DFT results

Within HSE, Cd5SSe2Te2 (R3m, #160) (in the unit cell of Hg5SSe2Te2) is found to have a theoretical smallest direct gap of 0.972 eV.
Within r²SCAN, rutile-type ZrO2 (P42/mnm) (at 2 GPa) is found to have a theoretical smallest direct gap of 4.131 eV. In the lab, ZrO2 (monoclinic, P21/c) at ambient pressure shows a smallest direct gap of 5.3 eV (electron energy loss spectroscopy).
NaMgAs (F-43m, #216) (in the unit cell of NaMgSb) was studied in r²SCAN, where its theoretical smallest direct gap equals 0.696 eV.
Bi2WO6 (Aea2, #41) (-2.25% axial strain in the [010] direction) was studied in LDA, where its theoretical smallest direct gap equals 2.114 eV.